{"formula": "SrTiO3", "sg": "Amm2", "case": "+1.6% uniaxial strain along [100]", "xc": "r²SCAN", "lowest zone-centre optic mode frequency (negative when imaginary) [cm^-1]": -167.6, "average high-frequency dielectric constant": 5.595, "n_avg (long-wavelength limit, mean over directions)": 2.365, "measured": "unstrained SrTiO3 (cubic perovskite, Pm-3m): electronic permittivity = 5.1 (single crystal, ellipsometry); unstrained SrTiO3 (phase not stated): refractive index = 2.38 (4.2 to 300 K)"}
{"formula": "CuAu-ordered Ga2SbAs", "case": "+0.5% biaxial strain in the (001) plane", "xc": "PBE", "lowest zone-centre optic mode frequency (negative when imaginary) [cm^-1]": 61.17}